DFT results

Ni2V2O7 (nickel vanadium oxide) (No. 14) by r²SCAN+U => V/N 11.4 Å^3/atom [measured: volume = 11.33 Å³/atom (diffraction)]
SrLaO (C2/m) by r²SCAN+rVV10 => V/N 37.3 Å^3/atom
CaNi3(P2O7)2 (P21/c) by r²SCAN+U => V/N 11.0 Å^3/atom
BiAsTe3 (P21/m) by r²SCAN+rVV10 => V/N 32.8 Å^3/atom
gamma-SeO2 by r²SCAN+rVV10 => V/N 13.9 Å^3/atom [measured: SeO2 (P42/mbc): volume = 14.65 Å³/atom (173 K, diffraction)]
Sr2IrNbO6 (strontium iridium niobium oxide) (No. 12) by r²SCAN => V/N 12.6 Å^3/atom
NaCa4(BO3)3 (Ama2) by r²SCAN => V/N 11.4 Å^3/atom [measured: volume = 11.50 Å³/atom (295 K, diffraction)]
CuInSnS4 thiospinel (No. 74) by r²SCAN => V/N 20.8 Å^3/atom
Cu2SiTe2Se (Cmc21) by r²SCAN => V/N 24.1 Å^3/atom
Y3PN5 (I4/mcm) by r²SCAN => V/N 12.2 Å^3/atom
Sr2OI2 (No. 72) by r²SCAN+rVV10 => V/N 31.3 Å^3/atom [measured: volume = 31.09 Å³/atom (173 K, diffraction)]
Cu2CdSiS4 (No. 121) by r²SCAN => V/N 19.1 Å^3/atom [measured: Cu2CdSiS4 (Pmn21): volume = 19.24 Å³/atom (diffraction)]
Ag2TiF6 (silver titanium fluoride) (No. 136) by r²SCAN => V/N 15.4 Å^3/atom
Mg2Sn3O8 (P63mc) by r²SCAN => V/N 12.1 Å^3/atom
double perovskite Sr2GdSbO6 by r²SCAN => V/N 14.3 Å^3/atom
ErCrO4 (erbium chromium oxide) (No. 98) by r²SCAN+U => V/N 12.8 Å^3/atom [measured: ErCrO4 (I41/amd): volume = 12.89 Å³/atom (diffraction)]
Ca2Zr7O16 (calcium zirconium oxide) (No. 148) by r²SCAN => V/N 12.4 Å^3/atom
MgMn5O8 (magnesium manganese oxide) (No. 119) by r²SCAN+U => V/N 11.1 Å^3/atom
K2SnO3 (potassium tin oxide) (No. 62) by r²SCAN => V/N 17.4 Å^3/atom [measured: volume = 17.66 Å³/atom (diffraction)]
BiBO3 (P21/c) by r²SCAN => V/N 13.1 Å^3/atom [measured: volume = 13.07 Å³/atom (diffraction)]
RbAuI3 (C2/m) by r²SCAN+rVV10 => V/N 39.7 Å^3/atom [measured: volume = 40.85 Å³/atom (295 K, diffraction)]
Ba2VO(PO4)2 (C2/c) by r²SCAN+U => V/N 15.3 Å^3/atom [measured: Ba2VO(PO4)2 (C2): volume = 15.30 Å³/atom (diffraction)]
PrCdSbO (P4/nmm) by r²SCAN => V/N 22.9 Å^3/atom
KNb4O5F (No. 123) by r²SCAN => V/N 13.2 Å^3/atom [measured: volume = 13.15 Å³/atom (diffraction)]
YbPt2 (Fd-3m) by r²SCAN => V/N 18.4 Å^3/atom [measured: volume = 17.90 Å³/atom (diffraction)]
BaCr2O4 (barium chromium oxide) (No. 59) by r²SCAN+U => V/N 13.5 Å^3/atom [measured: volume = 13.37 Å³/atom (diffraction)]
Bi2OS2 (No. 36) by r²SCAN => V/N 22.7 Å^3/atom
chalcopyrite In0.5Al0.5As by r²SCAN+rVV10 => V/N 25.2 Å^3/atom
Ca11Si4O18S (I4/mmm) by r²SCAN => V/N 14.1 Å^3/atom [measured: Ca11Si4O18S (I-4m2): volume = 14.18 Å³/atom (diffraction)]
CdSO4 (No. 63) by r²SCAN => V/N 13.2 Å^3/atom [measured: CdSO4 (Pmn21): volume = 12.12 Å³/atom (diffraction)]
m-ZrO2 by r²SCAN => V/N 11.8 Å^3/atom [measured: volume = 11.72 Å³/atom (diffraction)]
α-Cu2As2O7 by r²SCAN => V/N 12.6 Å^3/atom [measured: volume = 12.40 Å³/atom (293 K, diffraction)]